CsCl-type iron monoaluminide by MEAM (force field) → volume per atom 12.4 Å³ per atom; vs observed: volume = 12.32 Å³/atom (diffraction)
Zr2V2CN3 (Cmmm, no. 65) by r²SCAN → volume per atom 10.8 Å³ per atom
intermetallic Fe3Ir5 (P2/m, no. 10) by PBEsol → volume per atom 12.9 Å³ per atom
alpha-TeVO4 (P21/c), +1% biaxial strain in the (100) plane by PBEsol → volume per atom 12.4 Å³ per atom; vs observed: unstrained TeVO4 (P21/c): volume = 12.78 Å³/atom (diffraction)
intermetallic AuCu2In2 (I4mm, no. 107) by PET-OMat-S (machine-learned potential) → volume per atom 18.4 Å³ per atom
MgCu2SiSe4 (Pmn21), +3% biaxial strain in the (010) plane by PBEsol → volume per atom 22.4 Å³ per atom; vs observed: unstrained MgCu2SiSe4 (Pmn21): volume = 21.98 Å³/atom (293 K, diffraction)
gold tribromide (R-3m, no. 166) by PBEsol → volume per atom 29.4 Å³ per atom; vs observed: AuBr3 (P21/c): volume = 30.66 Å³/atom (diffraction)
C10H10CuN2S8 (P-1, no. 2) by optB88-vdW → volume per atom 12.9 Å³ per atom
Y4Ag3Zn (P4/mmm), +1% biaxial strain in the (001) plane by PET-MAD-S 1.6 (machine-learned potential) → volume per atom 23.9 Å³ per atom
intermetallic ScTiCu2 (P4/mmm, no. 123) by PET-OMat-S (machine-learned potential) → volume per atom 15.9 Å³ per atom
mercury(II) tungstate (I4_1/a, no. 88) by r²SCAN → volume per atom 13.2 Å³ per atom; vs observed: HgWO4 (C2/c): volume = 13.47 Å³/atom (295 K, diffraction)
intermetallic NbIrGa5 (P4/mmm, no. 123) by PBEsol → volume per atom 16.3 Å³ per atom
GeSnS2Se2 (Cm, no. 8) by r²SCAN+D3(BJ) → volume per atom 23.0 Å³ per atom
intermetallic WAl5 (R32, no. 155) by PBEsol → volume per atom 15.1 Å³ per atom
alpha-diindium tritelluride by vdW-DF-C09 → volume per atom 35.0 Å³ per atom; vs observed: volume = 35.18 Å³/atom (diffraction)
intermetallic V6MnCo (Cmmm, no. 65), ε_biax = +0.75% in the (010) plane by PBEsol → volume per atom 12.1 Å³ per atom